DFT results

At the r²SCAN+rVV10 level, Na2Y2Hg3 (P4/mmm) shows a formation energy per atom of -0.41 eV atom⁻¹.

At the r²SCANh level, tetragonal zircon BiVO4 (I41/amd) shows a formation energy per atom of -2.10 eV atom⁻¹.

At the r²SCAN+rVV10 level, Nd11As12Se11 (Pm) shows a formation energy per atom of -1.64 eV atom⁻¹.

At the DFT-r2SCAN level, AgSi2P3 (Cc) shows a formation energy per atom of -0.15 eV atom⁻¹.

At the DFT-HSE06 level, LaNd2TaO7 (Cmcm) shows a formation energy per atom of -3.45 eV atom⁻¹.

At the r²SCANh level, La12AuTa3O28 (P2/m) shows a formation energy per atom of -3.40 eV atom⁻¹.

According to DFT-r2SCAN, Na2(NO2)(NO3) (C2) (non-spin-polarized) has a formation energy per atom of -0.94 eV atom⁻¹.

According to DFT-r2SCAN, Co5Ga4Ge (P212121) has a formation energy per atom of -0.12 eV atom⁻¹.

At the r²SCANh level, Ca23HgSb8(BO3)8 (P3) shows a formation energy per atom of -2.57 eV atom⁻¹.

According to r²SCAN+rVV10, bismuth tungsten oxide (C2/m) has a formation energy per atom of -1.88 eV atom⁻¹. Experimentally, Bi2WO6 (Pca21) has a formation enthalpy of -1441 kJ/mol (oxide-melt solution calorimetry).

According to DFT-HSE06, SrTh3CN3 (I4/mmm) has a formation energy per atom of -1.06 eV atom⁻¹.

According to DFT-r2SCAN, Hf2CN (P63/mmc) has a formation energy per atom of -1.39 eV atom⁻¹.

According to DFT-r2SCAN, La12BiMg3Al5Se27 (P1) has a formation energy per atom of -1.87 eV atom⁻¹.

At the DFT-r2SCAN level, B9C3N8 (Pm) shows a formation energy per atom of -1.03 eV atom⁻¹.

At the r²SCAN+rVV10 level, La3ZnGaSeS6 (P63) shows a formation energy per atom of -1.90 eV atom⁻¹.

According to r²SCAN+rVV10, Cs2Pd3RhTe6 (R-3m) has a formation energy per atom of -0.62 eV atom⁻¹.

According to DFT-r2SCAN, NaCu4Cd2ZnGa4 (P4/mbm) has a formation energy per atom of -0.07 eV atom⁻¹.

According to DFT-PBEsol, CsNi12CuZn9As2 (P4/mmm) has a formation energy per atom of -0.27 eV atom⁻¹.

According to r²SCAN+rVV10, CsNbTe3 (P63/mmc) has a formation energy per atom of -0.77 eV atom⁻¹.

According to DFT-r2SCAN, Ag3Nb4O12 (R-3) has a formation energy per atom of -2.14 eV atom⁻¹.

At the r²SCAN+rVV10 level, Ca2TiO4 (I4/mmm) shows a formation energy per atom of -3.40 eV atom⁻¹.

According to r²SCAN+rVV10, NaAs (P21/c) has a formation energy per atom of -0.51 eV atom⁻¹. In the lab, NaAs (P212121) shows a formation enthalpy of -96.2 kJ/mol, or -0.499 eV/atom (single crystal, 298.15 K).

At the r²SCAN+rVV10 level, SrSnAs (P4/nmm) shows a formation energy per atom of -0.91 eV atom⁻¹.

At the r²SCAN+rVV10 level, NaPbLaIr6B7N7Te12 (P3) shows a formation energy per atom of -0.79 eV atom⁻¹.

According to DFT-r2SCAN, ZnPdO3 (R-3) has a formation energy per atom of -0.94 eV atom⁻¹.

According to DFT-r2SCAN, Mg5Zn3O8 (P4/mmm) has a formation energy per atom of -2.44 eV atom⁻¹.

At the DFT-r2SCAN level, CaLuSi2 (Pmma) shows a formation energy per atom of -0.70 eV atom⁻¹.

At the DFT-r2SCAN level, Pb2Al6SnSi6O24 (P-3) shows a formation energy per atom of -2.87 eV atom⁻¹.

At the DFT-r2SCAN level, TbMgPd (P-62m) shows a formation energy per atom of -0.70 eV atom⁻¹.

At the DFT-r2SCAN level, Hf2Zr3N6 (P-3m1) shows a formation energy per atom of -1.81 eV atom⁻¹.

At the optB86b-vdW level, KRu11O44(IO3) (P1) shows a formation energy per atom of -0.77 eV atom⁻¹.

According to DFT-r2SCAN, Ba6CaNi2W3O18 (P-3m1) has a formation energy per atom of -2.77 eV atom⁻¹.